DFT results

compound  space group  theory  remark  V/N [Å^3/atom]  measured
trigonal CuAs2Se  P3m1  r2SCAN+D3(BJ)  -  20.8  -
monoclinic Ta2Hf2C3  C2/m  PET-OMAD-S (machine-learned potential)  -  13.1  -
tetragonal CuTiGeSi  P4/nmm  PBEsol  -  13.9  -
rhombohedral GeSe  R-3m  rVV10  -  24.5  GeSe (Pnma): volume = 22.91 Å³/atom (diffraction)
Na2LaYS4  P2/m  PBEsol  -  23.4  -
tetragonal UCs2I4Br2  I4/mmm  PET-OMat-S (machine-learned potential)  -  48.3  -
trigonal Ni2SnS3  P-3m1  HSE12s  doubtful: it relaxed to a cell whose proportions differ from the given one's by over 8%  20.2  -
orthorhombic LaGaSbBi  C222_1  r²SCAN  -  29.1  -
orthorhombic InCoIrHf  Imm2  r²SCAN  -  16.3  -
MAX-phase V2CGe  -  r²SCAN  -  11.7  -
monoclinic Hf2TeSe  Pc  PET-OMat-S (machine-learned potential)  -  21.7  -
hexagonal BiZnZr6Sb  P-6  PET-OMAD-S (machine-learned potential)  -  21.7  -